First-principles data

| Compound | Space group | System | observed | Theory | Remark | Computed band gap [eV] |
|---|---|---|---|---|---|---|
| Al2BAs3 | P3m1 | +3% biaxial (0001) strain at constant perpendicular cell length | - | HSE | - | 0.92 |
| AlSiP | P3m1 | uniaxially strained by -1.5% along [0001] | - | evGW0@PBEsol | - | 1.61 |
| MgCdGe2P4 | I-4 | - | - | HSE | - | 2.18 |
| h-WO3 | P6/mmm | - | WO3 (hexagonal, P6/mmm): band gap 2.74 eV (nanostructure, UV-vis diffuse reflectance) | HSE12s+SOC | - | 1.91 |
| LiCu3 | R-3m | - | - | LDA | - | 0.00 |
| Y2CS | P63/mmc | - | - | HSE | - | 0.67 |
| InAl3Sb2P2 | P3m1 | uniaxially strained by +1% along [1-100] | - | DD-RSH-CAM | - | 0.72 |
| Mg2CdZn3Te6 | P3m1 | - | - | HSE | - | 2.08 |
| InAl2PAs2 | Imm2 | pressure: 1 GPa | - | DSH | - | 2.28 |
| ZnPd5As | P4/mmm | - | - | HSE | - | 0.00 |
| Ca2CdSbBi | Cmc21 | - | - | DD-PBE0 | - | 0.50 |
| Hf2AlC MAX phase | P63/mmc | - | - | PBEsol+SOC | - | 0.00 |
| YZrSn4 | F-43m | - | - | GGA-PBEsol | - | 0.00 |
| MgZn3S3Te | P3m1 | in the unit cell of CdZn3S3Te | - | evGW@r2SCAN | - | 1.74 |
| Sr2RuAlO6 | Fm-3m | +1% equibiaxial strain in (001) | - | HSE | not the ground state | 1.80 |
| Ta2NiIrPt2Zn2 | C222 | - | - | HSE | - | 0.00 |
| B3 BeTe | - | - | band gap 2.8 eV (indirect) | HSE12 | - | 2.92 |
| CdAlSbSe | R3m | -3% equibiaxial strain in (0001) | - | CAM-B3LYP | - | 3.61 |
| Ga4P3As | P3m1 | +1% biaxial (11-20) strain at constant perpendicular cell length | GaP0.75As0.25 (alloy, F-43m): band gap 2.12 eV (300 K, indirect, single-crystal epitaxial film, optical measurement) | GGA-PBEsol | - | 0.89 |
| Ti5Pt3 | P4/mmm | - | - | HSE | - | 0.00 |
| Rb2KTcO4 | I-4 | pressure: 7.5 GPa | - | optB88-vdW | - | 1.01 |
| InScTi2Ag2 | I4mm | - | - | LDA | - | 0.00 |
| CdCuSb2 | Amm2 | on the lattice of AuCuSb2 | - | HSE | - | 0.00 |
| YNi2P2 | P-3m1 | in the unit cell of ScNi2P2 | - | HSE | - | 0.00 |
| NaLi2AgI4 | I-42m | - | - | TPSSh | - | 4.15 |
| K2TlCl3 | Immm | +1.5% biaxial strain in the (100) plane | - | LDA | - | 3.74 |
| MgScAuPt | P4mm | - | - | WC+SOC | - | 0.00 |
| Pt3InSb | P-6m2 | - | - | vdW-DF3-opt1 | - | 0.00 |
| HfGeSi2O8 | Immm | - | - | DD-PBE0 | - | 5.29 |
| Be2ZnHgS4 | P-42m | - | - | GGA-PBEsol | - | 1.88 |
| YNiB2 | Amm2 | - | - | vdW-DF3-opt1 | - | 0.00 |
| tetragonal PbTiO3 | P4mm | uniaxially strained by -3.6% along [100] | - | HSE | - | 3.06 |